Calculated properties

[r2SCAN+D4] AsMoTe (R-3m), nonmagnetic calculation: formation energy = -0.27 eV per atom
[r2SCAN meta-GGA] BaKNbO4 (Pnma): formation energy = -2.88 eV per atom
[DFT (PBEsol)] NaSbF6 (P312): formation energy = -2.51 eV per atom; vs expt.: NaSbF6 (Fm-3m): formation enthalpy -2060 kJ/mol (298 K)
[r2SCAN meta-GGA] BiK5MoO4 (P21): formation energy = -1.63 eV per atom
[r2SCAN+rVV10] Br2La2P (P-3m1): formation energy = -2.07 eV per atom
[r2SCAN meta-GGA] KTaO2(OH)2 (Ama2): formation energy = -2.20 eV per atom
[r2SCAN+rVV10] NaW2O2Br6 (Immm): formation energy = -1.28 eV per atom
[vdW-DF-cx] AuLiS (Cmme): formation energy = -0.69 eV per atom
[r2SCAN meta-GGA] Ti2PtAl (Pmmn): formation energy = -0.77 eV per atom
[r2SCAN meta-GGA] Br2HfO (Immm): formation energy = -2.27 eV per atom
[r2SCAN+rVV10] cubic cesium lead iodide: formation energy = -1.14 eV per atom; vs expt.: CsPbI3 (Pnma): formation enthalpy -538.9 kJ/mol (solution calorimetry in DMSO)
[r2SCAN+rVV10] Bi13I6Ni4 (Immm): formation energy = -0.16 eV per atom